Stillinger-Weber (force field) run on ordered HgS0.25Se0.75 (space group P3m1), (0001) biaxial strain, ε_∥ = +2.4%, ε_⊥ = 0 finished: E_strain = 12.03 meV/atom, mean in-plane normal stress in the tension-positive convention = 2.818 GPa
r²SCAN run on CdTeMoO6, sheet, uniaxial strain of +3% in the sheet plane, transverse to the shortest primitive vector finished: E_vac − E_CBM = 4.8 eV
GGA-PBEsol run on Mg2TiSiO6 (space group R3), +2.4% strain along the [11-20] axis, no transverse cell relaxation (remark: doubtful) finished: harmonic mean of the directional hole effective masses = 2.658 m_0
GGA-PBEsol run on YSi2TaO8 (space group I-4m2), applied [001]–[110] shear of +4.5% finished: low-frequency dielectric constant = 13
rev-vdW-DF2 run on ordered PbSi1.5Ge0.5C2 (space group P3m1) finished: mean atomic volume = 15 Å³/atom
GGA-PBEsol run on ordered Cd0.5Hg0.5S0.5Se0.5 (space group R3m), uniaxially strained by -1.5% along [0001] finished: E_strain = 1.212 meV/atom, uniaxial stress σ (positive in tension) = -0.902 GPa
GGA-PBEsol run on chromium hafnium nitride CrHfN2 (space group P4/mmm) finished: mean atomic volume = 10 Å³/atom
SevenNet-l3i5 (machine-learned potential) run on In2Al5Sb7 (space group I-4m2) (remark: without LO-TO splitting) finished: highest Γ-point phonon frequency = 279 cm^-1
PET-OMat-S+D3(BJ) (machine-learned potential) run on W3MoSe6Te2 (space group Pmm2) finished: polycrystalline shear modulus in the Voigt-Reuss-Hill approximation = 34.81 GPa, Young's modulus (Voigt–Reuss–Hill average) = 86.06 GPa, ν_VRH = 0.236
HSE06 run on Al2NP (space group P3m1), +1% (0001) biaxial strain finished: calculated E_g = 0.3 eV
LDA run on Sn2Si4C3Ge3 (space group P3m1) finished: average DOS within approximately ±0.4 eV of the Fermi level = 0.224 states/eV per atom
GGA-PBEsol run on Mg2HfNbO6 (space group P4/mmm) finished: mean atomic volume = 13 Å³/atom
r²SCAN run on ordered Hf0.25Zr0.25Ti0.5O2 (space group Cm) finished: calculated E_g = 3.3 eV
r²SCAN run on titanium aluminum boride Ti3AlB2 (space group P63/mmc) finished: average DOS within approximately ±0.4 eV of the Fermi level = 0.594 states/eV per atom
GGA-PBEsol run on colquiriite-type LiCaCrF6, magnetic ordering: ferromagnetic finished: total magnetic moment per atom = 0.3 Bohr magnetons per atom
GGA-PBEsol run on WSSe, sheet, uniaxial strain of +2% in the sheet plane, transverse to the shortest primitive vector (remark: without LO-TO splitting) finished: highest Γ-point phonon frequency = 405 cm^-1
GGA-PBEsol run on molybdenum boride Mo5B6 (space group Cmmm) finished: mean atomic volume = 10 Å³/atom
PBE+rVV10L run on ordered Ge0.375Si0.625 (space group P3m1), -1% (0001) biaxial strain finished: mean atomic volume = 21 Å³/atom
rev-vdW-DF2 run on CdSiAsCl (space group P3m1) finished: lattice parameter a = 4.166 angstrom, lattice parameter c = 13.66 angstrom, mass per unit volume = 4.058 g/cm3, nearest-neighbor distance averaged over all atoms = 2.535 angstrom
GGA-PBEsol run on ordered Zr0.25Ti0.75O2 (space group P2/m), -2% (010) biaxial strain finished: mean atomic volume = 11 Å³/atom
GGA-PBE run on PtNiGeSi (space group P4mm), +1.5% (010) biaxial strain finished: average DOS within approximately ±0.2 eV of the Fermi level = 0.303 states/eV per atom, E_strain = 2.501 meV/atom, mean in-plane normal stress in the tension-positive convention = 2.048 GPa
MS2 run on PdNi3Ge2Si2 (space group Pm) finished: mean atomic volume = 13 Å³/atom
GGA-PBEsol run on gallium arsenide GaAs (remark: without LO-TO splitting) finished: highest Γ-point phonon frequency = 264 cm^-1; vs observed: highest zone-centre phonon 267.5 cm⁻¹ (zone-centre TO phonon)
PET-OMAD-S (machine-learned potential) run on ordered In0.5Al0.5Sb (space group P3m1), -1% (0001) biaxial strain finished: E_strain = 1.852 meV/atom, mean in-plane normal stress in the tension-positive convention = -0.942 GPa